Calculated properties

| compound | space group | system | method | result | measured |
|---|---|---|---|---|---|
| BrCs2F3Pd | Amm2, #38 | -2.25% (001) biaxial strain, out-of-plane dimension fixed | DFT-r2SCAN | theoretical direct gap Eg,dir 1.890 eV | - |
| TeF6 | Im-3m | at 6 GPa | evGW0@r²SCAN | theoretical direct gap Eg,dir 11.09 eV | - |
| C6H10Cl4N4Pt | P-1, #2 | pressure: 2 GPa | HISS | theoretical direct gap Eg,dir 4.877 eV | - |
| C10H2F4O2Se | P-1, #2 | - | HSE06+D3 | theoretical direct gap Eg,dir 4.118 eV | - |
| AlAsHf2Ni2 | I-42d, #122 | under uniaxial strain of +2% in the [001] direction | GW (G0W0@HSE06) | theoretical direct gap Eg,dir 1.126 eV | - |
| GeO6PbSe | P312, #149 | under uniaxial strain of -1.5% in the [0001] direction | Hartree-Fock | theoretical direct gap Eg,dir 11.00 eV | - |
| Ga5Sb2AsTe3 | Pmm2 | - | DFT-HSE06 | theoretical direct gap Eg,dir 0.614 eV | - |
| Ag2HfRb2Te4 | C2/m, #12 | - | DFT-HSE06 | theoretical direct gap Eg,dir 0.476 eV | - |
| beta-lead(II) oxide | Pbcm, #57 | +1.6% strain along the [001] axis, no transverse cell relaxation | CAM-B3LYP | theoretical direct gap Eg,dir 6.342 eV | unstrained PbO (P4/nmm): smallest direct gap 2.84 eV (300 K, optical absorption) |
| Li2SnF6 | P321 | +2% biaxial strain in the (10-10) plane, other dimensions held | DFT-HSE06 | theoretical direct gap Eg,dir 7.951 eV; strain energy 2.028 meV per atom; half-trace of the in-plane stress tensor (compression negative) 1.186 GPa | - |
| C3H3IO2 | Cmce, #64 | - | PBEsol0 | theoretical direct gap Eg,dir 4.420 eV | - |
| BaMgPH | P4/nmm | - | DFT-HSE06 | theoretical direct gap Eg,dir 2.321 eV; Voigt–Reuss–Hill shear modulus 28.55 GPa; VRH Young's modulus 69.88 GPa; elastic modulus C11 101.5 GPa; elastic modulus C12 12.25 GPa; elastic modulus C13 26.94 GPa | - |
| C14H8O2 | P21/c, #14 | pressure: 1 GPa | SCC-DFTB+LJ (tight binding) | theoretical direct gap Eg,dir 2.204 eV | - |
| C6H12N2O4 | P-1, #2 | pressure: 1 GPa | TASK | theoretical direct gap Eg,dir 3.861 eV | - |
| Pb3STe2 | P3m1, #156 | - | MS1 | theoretical direct gap Eg,dir 0.795 eV | - |
| N2OTaY | P4mm, #99 | - | TPSSh | theoretical direct gap Eg,dir 2.335 eV | N2OTaY (alloy, Pnma): band gap 2.1 eV (diffuse reflectance) |
| ZnTa2O6 | P42/mnm | +1.5% biaxial strain in the (100) plane, other dimensions held | B3PW91 | theoretical direct gap Eg,dir 4.601 eV; 50th-percentile optical transition energy 8.755 eV | unstrained ZnTa2O6 (Pbcn): band gap 4.36 eV |
| β-magnesium pyrovanadate | - | under uniaxial strain of -1% in the [010] direction | DFT-PBEsol | theoretical direct gap Eg,dir 2.754 eV | - |
| 21H-silicon carbide | - | ε_biax = +2% in the (0001) plane | DFT-PBEsol | theoretical direct gap Eg,dir 2.587 eV | unstrained SiC (cubic, F-43m): smallest direct gap 6.0 eV (300 K) |
| F | Fmmm | at 4 GPa | PBE0 | theoretical direct gap Eg,dir 6.207 eV | - |
| ordered Mg0.4Hg0.6Se | I-4m2, #119 | - | revM06 | theoretical direct gap Eg,dir 2.551 eV; 50th-percentile optical transition energy 6.939 eV | - |
| 1T-hafnium disulfide | - | under uniaxial strain of +2% in the [0001] direction | r²SCAN+D3(BJ) | theoretical direct gap Eg,dir 2.259 eV | - |
| S7SeSn2Ti2 | P3m1, #156 | in the Hf2Sn2S7Se lattice | HSE06+D3 | theoretical direct gap Eg,dir 1.076 eV | - |
| AuS3SrY | C2/m, #12 | - | DFT-r2SCAN | theoretical direct gap Eg,dir 0.376 eV | - |
| AlCuSiTe4 | I-4, #82 | -3% (001) biaxial strain, out-of-plane dimension fixed | DFT-r2SCAN | theoretical direct gap Eg,dir 1.573 eV | - |
| Hg3Mg2S7Zn2 | R3m, #160 | - | TASK | theoretical direct gap Eg,dir 1.541 eV | - |
| P8SiSn3Zn4 | C2, #5 | +2.4% (001) biaxial strain, out-of-plane dimension fixed | GLLB-SC | theoretical direct gap Eg,dir 1.630 eV | - |
| BeHg3Te5Zn | Pm, #6 | - | DFT-r2SCAN | theoretical direct gap Eg,dir 0.324 eV | - |
| wurtzite BP | P63mc | +6.75% shear strain between [1-100] and [11-20] | PBE0-1/3 | theoretical direct gap Eg,dir 3.917 eV; strain energy 31.50 meV per atom; shear stress σs 13.03 GPa | BP (F-43m): smallest direct gap 4.25 eV (film, photo- and electroreflectance) |
| KO4Se | P-1, #2 | - | DSH | theoretical direct gap Eg,dir 9.124 eV | - |
| beryllium diphosphide | P21/c, #14 | pressure: 5 GPa | GAM | theoretical direct gap Eg,dir 1.191 eV | - |
| Br4CaK2 | I4/mmm, #139 | in the Rb2CaBr4 lattice | DFT-r2SCAN | theoretical direct gap Eg,dir 4.741 eV | - |